First-principles data

[HSE06] SnCdSSe, sheet (remark: doubtful): conduction band minimum below the vacuum level = 3.37 eV
[HSE06@PBE] trirutile zinc tantalate: calculated bandgap energy = 4.71 eV [experimental value: ZnTa2O6 (Pbcn): band gap = 4.36 eV]
[GW (G0W0@PBE)] Al₃N₄Y (space group Pm3̄m), on the lattice of ScAl3N4: calculated minimum vertical band gap = 2.717 eV
[PBE] RbZn2BO3F2 (space group R32) (remark: doubtful: it relaxed to a cell whose proportions differ from the given one's by over 8%): mean atomic volume = 17.9 Å³ per atom
[MACE-MPA-0 (machine-learned potential)] rock-salt zirconium monosulfide (space group Fm3̄m): mean atomic volume = 17.9 Å³ per atom [experimental value: ZrS (P4/nmm): volume = 19.88 Å³/atom (diffraction)]
[PBEsol] AlGaIn₂O₆ (space group R3), +2% biaxial strain in the (11-20) plane: mean atomic volume = 11.1 Å³ per atom
[PBEsol] δ-Pd2Al3 (space group P-3m1): formation enthalpy = -0.79 eV per atom
[PBE] Ge₅Si (space group I4̄m2) (remark: doubtful: it includes the strain energy of another functional's geometry): formation enthalpy = 0.02 eV per atom
[PET-MAD-S 1.6 (machine-learned potential)] AlB₂GaN₄ (space group P3m1) (remark: without LO-TO splitting): highest optical phonon frequency at Γ = 1225 cm⁻¹
[PBEsol] wurtzite zinc selenide (space group P6₃mc) (remark: without LO-TO splitting): highest optical phonon frequency at Γ = 212 cm⁻¹ [experimental value: ZnSe (zinc blende, F-43m): highest zone-centre phonon = 205 cm⁻¹ (powder, 300 K, Raman scattering)]
[PET-MAD-S 1.6 (machine-learned potential)] LiNb₂RbSe₆ (space group R32): mean atomic volume = 24.9 Å³ per atom
[HSEsol] Al₂BrCl₂P (space group P2/m), +1.5% shear strain between [001] and [010] (remark: doubtful: the cell may not be fully relaxed): calculated minimum vertical band gap = 2.683 eV
[PBE] PbHfS3 (space group Pnma), -0.5% uniaxial strain along [010]: longest S–neighbour distance in the first coordination sphere = 2.727 Å, ⟨ε⊥⟩ = 0.182 %
[SevenNet-l3i5 (machine-learned potential)] CGePbSn (space group P3m1): shear modulus (VRH average) = 14.13 GPa, Hill-averaged Young's modulus = 38.76 GPa, C11 = 85.38 GPa, C12 = 43.78 GPa, C13 = 30.43 GPa, C33 = 76.49 GPa
[rigid-ion Morse (force field)] O₆SnSr₂Ti (space group Fm3̄m), -1.6% uniaxial strain along [110]: mean atomic volume = 12.6 Å³ per atom
[HSE06@PBE] Mg₃SSe₅Zn₃ (space group Cm): calculated minimum vertical band gap = 2.708 eV